Computed values

RbSrCl2Br [P4/mbm], (100) surface, 11.4 Å film; DFT (r2SCAN); ionisation energy: 6.9 eV
Ca2PdAu, (110) film, about 10 Å thick, with Mg for the outermost Ca; DFT-PBEsol (remark: doubtful); average DOS within approximately ±0.2 eV of the Fermi level: 0.399 states/eV per atom
MgZn5Te6 [No. 156], As incorporated on the Te sublattice (As_Te) (site 5 of 6), 1 in 18; DFT-PBEsol; ΔE_sub: 1.2 eV
YScN2 [No. 47]; DFT (r2SCAN); ΔH_f: -2.1 eV/atom
(010) SrPtCuAl5 surface [No. 44], 10.9 Å film; DFT (r2SCAN); average DOS within approximately ±0.2 eV of the Fermi level: 0.351 states/eV per atom
MgCu2SiTe4 [I-42m], Ga substituting for Si, 1 in 4; hybrid DFT (HSE06); theoretical largest gap near E_F: 1.371 eV; theoretical energy of the lowest unoccupied state relative to the highest occupied state: 0.000 eV
Pb4Cd2SnTe7 [No. 8], neutral Cd-on-Pb antisite (Cd_Pb) (site 2 of 4), 42-atom cell; HISS; theoretical largest gap near E_F: 0.463 eV; theoretical energy of the lowest unoccupied state relative to the highest occupied state: 0.463 eV
(110) YSc2Cu surface [No. 63], 8.5 Å film; hybrid DFT (HSE06); theoretical energy gap: 0.0 eV
Nb2RhAl3 [P63/mmc], neutral Nb vacancy, 36-atom cell, from the pure elements; hybrid DFT (HSE06) (remark: doubtful: it includes the strain energy of another functional's geometry); energy of formation: 3.6 eV
Ga10AlInSb8As4 [No. 1]; DFT (r2SCAN); average volume per atom: 27 Å³ per atom
Ba2CuWO6 [I4/mmm]; PBE0; theoretical energy of the lowest unoccupied state relative to the highest occupied state: 3.768 eV; largest atomic spin magnetic moment: 0.796 Bohr magnetons
SrMg2Rh [No. 63]; r2SCAN+SOC; average DOS within approximately ±0.4 eV of the Fermi level: 0.487 states/eV per atom
Ca3Mg7Zn4 [No. 12], Cd incorporated on the Mg sublattice (Cd_Mg) (3-fold site), 1 in 21; PBEsol+D3(BJ); average DOS within approximately ±0.4 eV of the Fermi level: 0.556 states/eV per atom
Pt2Cu [Cmcm], (100) surface, 5.6 Å film; DFT (r2SCAN); surface energy σ: 2.0 J m⁻²
Pt2Pd4B [Fddd], neutral B vacancy, 28-atom cell, from the pure elements; DFT (r2SCAN); energy of formation: 1.5 eV
(111) L12 Fe3Ni surface, 6.0 Å film; optB86b-vdW; average DOS within approximately ±0.2 eV of the Fermi level: 1.154 states/eV per atom; spin polarization near the Fermi level: -60.21 %; largest atomic spin magnetic moment: 2.617 Bohr magnetons
(001) aluminum orthoniobate surface [No. 13], 9.7 Å film; HSE03; theoretical energy gap: 4.1 eV
W [Pm-3n], Ir substituting for W (12-fold site), 1 in 32; DFT (LDA); average DOS within approximately ±0.4 eV of the Fermi level: 0.515 states/eV per atom
(010) LiAuP2 surface [No. 12], 14.5 Å film; TM (remark: doubtful: it includes the strain energy of another functional's geometry); surface energy σ: 1.0 J m⁻²
Pd2Sn4Sb [No. 166], Co incorporated on the Pd sublattice (Co_Pd), 1 in 8; DFT (r2SCAN) (remark: doubtful); ΔE_sub: 1.3 eV
gallium orthovanadate [No. 30], Si incorporated on the Ga sublattice (Si_Ga), 25% Si; hybrid DFT (HSE06); theoretical energy of the lowest unoccupied state relative to the highest occupied state: 2.480 eV; net μ_spin per cell: 1 Bohr magnetons; largest atomic spin magnetic moment: 0.824 Bohr magnetons
SrCaSb2O2Se3 [No. 8]; DFT (LDA); ΔH_f: -1.7 eV/atom
Fe5Co3 [No. 139]; HISS; theoretical energy gap: 0.0 eV
ordered NbMo0.5W0.5Se4 [No. 6]; r2SCAN+D3(BJ); ΔH_f: -0.8 eV/atom
orthorhombic barium silicide, Au incorporated on the Si sublattice (Au_Si) (site 1 of 3), 1 in 32; r2SCANh; theoretical largest gap near E_F: 0.791 eV; theoretical energy of the lowest unoccupied state relative to the highest occupied state: 0.791 eV; net μ_spin per cell: 1 Bohr magnetons; largest atomic spin magnetic moment: 0.108 Bohr magnetons; vs observed: undoped BaSi2 (Pnma): band gap 1.24 eV (diffuse reflectance)
tetraberyllium boride [No. 129], neutral missing B atom (v_B), 40-atom cell, B-rich; MS-B86bl; energy of formation: 2.0 eV
stillwellite-type lead borophosphate, neutral Li interstitial defect (Li_i), 24-atom cell; PBE0; theoretical largest gap near E_F: 3.680 eV; theoretical energy of the lowest unoccupied state relative to the highest occupied state: 1.842 eV; net μ_spin per cell: 1 Bohr magnetons; largest atomic spin magnetic moment: 0.104 Bohr magnetons
CaTiSb2 [No. 166], Hf incorporated on the Ti sublattice (Hf_Ti), 25% Hf; DFT (r2SCAN); average DOS within approximately ±0.4 eV of the Fermi level: 0.372 states/eV per atom
Hg4TeSO8 [No. 3]; DFT-PBEsol (remark: doubtful: it includes the strain energy of another functional's geometry); alloy formation enthalpy from the P2/c parent compounds Hg2SO4 and Hg2TeO4: 8.718 meV/atom
(010) ordered Mg0.25Cd0.25Zn0.5Se surface [No. 8], 8.2 Å film; HISS; ionisation energy: 6.8 eV
(11-20) Mn3Fe3Co surface [No. 160], 6.1 Å film; DFT-PBEsol (remark: not the ground state; doubtful); mean nearest-neighbour distance: 2.355 Å; slab thickness between the outermost nuclei: 4.998 Å; shortest interatomic distance d_min: 2.312 Å
Ga3AlBAs5 [No. 8], Fe incorporated on the Ga sublattice (Fe_Ga) (site 2 of 3), 1 in 15; DFT (r2SCAN); lattice constant a: 12.85 Å; cell parameter along the b axis: 3.868 Å; c lattice constant: 9.535 Å; average distance from the dopant site to its 4 nearest neighbors: 2.410 Å; lattice volume change on a per-atom basis: -0.098 %